DFT results

AlB₂PAs₂ (Imm2, No. 44), (100)-oriented surface, 5.3 Å thick layer / DFT-HSE06 / electron affinity χ 5.54 eV
HfTiMnRh (P4mm, No. 99) / HISS / N(E) within ~0.2 eV of EF 0.117 states/eV per atom
MnFe₆Ga (P6̄m2, No. 187) / rev-vdW-DF2 (remark: doubtful) / net spin moment 0.71 μ_B/atom
zinc-blende indium antimonide, Sc-on-In substitution (Sc_In), substituted fraction x = 1/16 / DFT-r2SCAN / a-axis length 6.557 Å / average of the 4 shortest interatomic distances from the doping site 2.841 Å / volume change per atom 0.000 %
Sc₅As₃ (P6₃/mcm, No. 193) / DFT-PBEsol / N(E) within ~0.4 eV of EF 0.751 states/eV per atom
Sr₂AuAl₇ (P4mm, No. 99), Ni-on-Al substitution (Ni_Al) (site 1 of 5), substituted fraction x = 1/28 / DFT-r2SCAN / N(E) within ~0.4 eV of EF 0.304 states/eV per atom
LaY₄Se₅ (R3̄m, No. 166) / DFT-HSE06 / calculated band gap Eg 0.00 eV
RbK₂SbBr₆ (R3, No. 146), Se-on-Br substitution (Se_Br) (site 2 of 2), substituted fraction x = 1/18 / PET-OMat-S (machine-learned potential) / ΔE_sub 2.29 eV
Cd6ZnS4Se3 (R3m), P substituting for S (site 3 of 4), 1 in 12 / r²SCAN+D3(BJ)-ATM (remark: doubtful: it includes the strain energy of another functional's geometry) / ΔE_sub 2.68 eV
Ga₂PAs (P1, No. 1), neutral As self-interstitial (Asᵢ), calculated in a cell of 32 atoms / DFT-HSE06 / calculated largest energy gap near the Fermi level 0.746 eV / calculated energy of the lowest unoccupied state relative to the highest occupied state 0.000 eV; vs lab value: undoped Ga2PAs (alloy, F-43m): band gap = 2.0 eV (300 K)
V₇Co₆ (R3̄m, No. 166), (101̄1)-oriented surface, 11.9 Å thick layer / DFT-r2SCAN / vacuum work function 4.41 eV
TaNbMo₂P₄ (P3m1, No. 156), Cl-on-P substitution (Cl_P) (site 3 of 8), 4.17% Cl doping / DFT-PBEsol / N(E) within ~0.4 eV of EF 0.444 states/eV per atom